Computed values

In3AgZr4 in I4/mmm
functional: r2SCAN, with independent particles
optical constant k of the film at 365 nm: 2.43
film n at 365 nm: 2.58

alpha-AlLiSi2O6
functional: HSE06
V/N: 9.8 Å3/atom
expt.: volume 9.73 Å³/atom (297 K, diffraction)

KMgBi in P4/nmm
functional: Boltzmann equation in r2SCAN
proportion of κ_L due to wave-like phonon tunnelling at 300 K (Boltzmann equation, r2SCAN): 1.57 %
κ_L,max/κ_L,min at 300 K (r2SCAN, BTE): 3.64
worst-direction phonon thermal conductivity k_ph at 300 K (Boltzmann transport, r2SCAN): 1.01 W/m-K
mean relative phonon linewidth at 300 K (r2SCAN): 1.6 %
average κ_L at 300 K (BTE, r2SCAN): 2.80 W/m-K
expt.: thermal conductivity 3.4 W/(m K) (single crystal, in the basal plane, 300 K, steady-state heater and sink)

NaCl-type BaTe
functional: r2SCAN
lattice contribution to the thermal conductivity along a at 300 K (Boltzmann transport, r2SCAN functional): 8.32 W/m-K
b-axis κ_l at T = 300 K obtained by solving the BTE with the r²SCAN functional: 8.32 W/m-K
lattice thermal conductivity along the c axis at 300 K (BTE, r2SCAN): 8.32 W/m-K
MFP below which phonons contribute 50% of κ_lat at 300 K (r²SCAN, BTE): 38.0 nm
κ_L (avg., isotopically pure, 300 K, r2SCAN-BTE): 8.54 W/m-K
relative weight of four-phonon processes in the scattering of heat-conducting phonons at 300 K (r2SCAN Boltzmann transport): 21.9 %

Bi3Te4 in R-3m
functional: Meep, on r2SCAN
wire-grid polarization extinction ratio (PER) at 193 nm: 12.5 dB
TM transmittance of the wire grid at 193 nm: 29 %

Co5LaGe3 in Cmcm, compare: mixture
functional: LDA against the same mixture relaxed again
LDA energy relative to the mixture of competing phases: 24 meV atom⁻¹

Sc2TiO5 in Cmcm, temperature: 300
functional: Boltzmann equation in r2SCAN
avg. lattice thermal conductivity (LTC) at 300 K with the r2SCAN meta-GGA: 9.22 W/m-K
worst-direction phonon thermal conductivity k_ph at 300 K (Boltzmann transport, r2SCAN): 8.25 W/m-K
κ_L,max/κ_L,min at 300 K (r2SCAN, BTE): 1.18
mean relative phonon linewidth at 300 K (BTE, r2SCAN): 2.55 %
proportion of κ_L due to wave-like phonon tunnelling at 300 K (Boltzmann equation, r2SCAN): 7.56 %

Co7Fe in Im-3m
functional: r2SCAN
formation energy: -0.05 eV/atom